First-principles data

formula & symmetry & case & theory & remark & result & experiment \\
\hline
NiSbTe & P2$_1$3, #198 & (110) slab, thickness t = 8.9 Å & PBEsol & - & workfunction 4.51 eV & - \\
Mg$_4$Pt$_2$Ag$_5$Pd & Cm, #8 & - & MACE-MPA-0 (machine-learned potential) & - & heat of formation -0.36 eV atom⁻¹ & - \\
Ca2HgSn & Fm-3m & - & rVV10 & - & calculated occupied-unoccupied gap 0.089 eV & - \\
NaAlSe2 & C2/c & (010) surface, 13.2 Å film & PBEsol+D3(BJ) & - & EA 3.25 eV & - \\
Pt$_4$SeS$_3$O$_{16}$ & Imm2, #44 & - & r2SCAN+D3(BJ) & - & cell volume per atom 11.5 A^3/atom & - \\
La$_2$Cu$_2$O$_5$ & Pbam, #55 & (100) slab, thickness t = 8.1 Å & PBEsol & - & workfunction 3.38 eV & - \\
Sn$_5$Ge$_7$ & P3, #143 & arsenic dopant on a germanium site (next to 1 Ge and 3 Sn), 1/21 substitution & LDA & doubtful & energy of substitution 0.08 eV & - \\
CoIn$_8$ & P31m, #157 & lead dopant on an indium site (next to 9 In), 1/24 substitution & r2SCAN & - & lattice constant a 7.790 Å; cell length c 4.049 Å; average distance from the impurity site to the 9 nearest atoms 3.235 Å; relative change in volume per atom 1.109 % & - \\
CoGa2Al6 & Immm & (110) surface, 13.5 Å film & LDA & - & workfunction 4.35 eV & - \\
SnSi$_3$ & Pmmn, #59 & neutral silicon on the tin site, tin-rich, 32 atoms/cell & WC & doubtful: it includes the strain energy of another functional's geometry & ΔE$_f$ -0.32 eV & - \\
MoGe$_2$ (molybdenum digermanide) & P6$_2$22, #180 & - & rSCAN & - & cell volume per atom 15.0 A^3/atom & MoGe2 (Pnma): volume = 15.65 Å³/atom (diffraction) \\
Y$_3$Ru$_2$Au & P4/mmm, #123 & (110) slab, thickness t = 12.0 Å & LDA & - & calculated band gap 0.00 eV & - \\